Simulation summary

| Formula | Symmetry | Case | Method | Remark | Result | experiment |
|---|---|---|---|---|---|---|
| B2Be5FeSc2 | #127 | - | a learned potential, on a structure that the potential relaxed and DFT didn't | - | volume after relaxation with a machine-learning interatomic potential instead of DFT 10.77 Å³ per atom; MLFF formation energy E_form of the MLFF-optimised structure without DFT re-optimisation -0.057 eV per atom; ΔE_MLIP vs. competing phases (MLIP-relaxed, not DFT-relaxed) 350 meV per atom | - |
| Ba3La2Sb4 | P-1 | - | r2SCAN meta-GGA | - | E_form -1.39 eV per atom | - |
| NaPSr | #129 | - | r2SCAN meta-GGA | - | compression modulus 40 GPa | - |
| AsZr3 | #139 | - | r2SCAN meta-GGA | - | largest atom-resolved magnetic moment 0.29 Bohr magnetons; magnetization 0.10 T; spin polarization ratio at the Fermi energy (absolute value) 28 %; magnetic energy difference ΔE = E_other − EFM (lowest-energy other order) 6.5 meV per magnetic atom | - |
| ordered Cd0.5Zn0.5GeAsP | #5 | - | r²SCAN+rVV10 | - | crystallographic density Dx 5.00 g/cm³; E_hull (compound itself excluded from the hull) 27 meV per atom; cohesive energy 3.22 eV per atom | - |
| AgLaO4Ru | #26 | - | r²SCAN+U | - | E_form -1.85 eV per atom | - |
| Co3Se4 | #162 | - | r2SCAN meta-GGA | - | magnetic moment 0.14 μB per atom | - |
| AlCu | #62 | - | r2SCAN meta-GGA | - | E_form -0.21 eV per atom | AlCu (η2, C2/m): formation enthalpy -39.9 kJ/mol |
| Zr5Sb4 | P63/mcm | - | DFT (PBEsol) | - | E_form -0.77 eV per atom | - |
| O6Pd2V | #136 | - | r2SCAN meta-GGA | - | G-modulus 86 GPa; Young's modulus (Y) 230 GPa | - |
| Mn3Ti5N5 | P4/mmm | - | r2SCAN meta-GGA | - | computed bandgap energy 0.00 eV | - |
| Fe3Sn4V3 | #164 | - | r2SCAN meta-GGA | the magnetic order is undecided | magnetic moment 0.99 μB per atom | - |
| ordered Cd0.5Zn0.5O | #115 | - | HSE06 hybrid DFT | - | computed lowest direct bandgap 1.45 eV | - |
| Fr2KSb | #194 | - | AFQMC on the volume (with the RPA's size correction) | - | bulk modulus from auxiliary-field quantum Monte Carlo 12 GPa; V0 (AFQMC) 50.75 Å³ per atom; volume correction ΔV/V from AFQMC -1.2 % | - |
| Ge3Ir4 | #220 | (110)-oriented surface | r2SCAN meta-GGA | perhaps lowered by a distortion | surface energy per unit area 0.28 J/m^2 | - |
| BaO6STe | #14 | - | r²SCAN+rVV10 | - | cell volume per atom 15.5 Å³ per atom | - |
| Cu2Fe2S5W | #14 | - | r²SCAN+rVV10 | - | E_form -0.52 eV per atom | - |
| BiO2Sc | #2 | - | r²SCAN+rVV10 | - | magnetic moment 0.00 μB per atom | - |
| BP | P63mc | - | r2SCAN meta-GGA | - | E_form -0.48 eV per atom | BP (F-43m): formation enthalpy -115.5 kJ/mol (298 K, fluorine combustion calorimetry) |
| FeB4 | Pnnm | - | r2SCAN meta-GGA | the magnetic order is undecided | magnetic moment 0.04 μB per atom | - |
| P5ScTi4 | #194 | - | r²SCAN+rVV10 | - | magnetic moment 0.00 μB per atom | - |
| C3FeTh4 | #38 | - | r2SCAN meta-GGA | - | largest atom-resolved magnetic moment 1.68 Bohr magnetons; magnetization 0.00 T; spin polarization ratio at the Fermi energy (absolute value) 0.00 %; magnetic energy difference ΔE = E_other − EFM (lowest-energy other order) -14.6 meV per magnetic atom | - |
| Na2S4W | #227 | - | HSE06 hybrid DFT | - | E_form -0.83 eV per atom | - |
| GeSe6Si2 | #43 | - | r²SCAN+rVV10 | - | cell volume per atom 26.1 Å³ per atom | - |
| N3Sc2Ti | #139 | (110)-oriented surface | r2SCAN meta-GGA | - | work function 2.41 eV | - |
| CsInSiO4 | R3 | - | r²SCANh | - | magnetic moment 0.00 μB per atom | - |
| ThMnSi2 | Cmcm | double counting: fixed, bands: r2scan, kelvin: 600 | r²SCAN+DMFT at 600 K with a fixed double counting, paramagnetic | - | paramagnetic DMFT band gap 0.0 eV; long-lived local magnetic moment (DMFT) 1.98 Bohr magnetons; instantaneous on-site magnetic moment m_inst (DMFT) 2.65 Bohr magnetons | - |
| AuSe3V | #6 | - | r²SCAN+rVV10 | - | cell volume per atom 24.1 Å³ per atom | - |
| YNb3C3 | P1 | - | r2SCAN meta-GGA | - | E_form -0.61 eV per atom | - |
| Cl2Ni7O18Te6 | #148 | - | a test of r²SCAN+U's magnetic order (no splitting calculated) | - | HSE06-calculated average altermagnetic (AM) splitting of opposite-spin bands 0.000 eV | - |
| BHMg2O4 | #4 | - | HSE06 hybrid DFT | - | computed bandgap energy 6.11 eV | - |
| B8BaLi | #99 | - | r2SCAN meta-GGA | - | G-modulus 127 GPa; Young's modulus (Y) 295 GPa | - |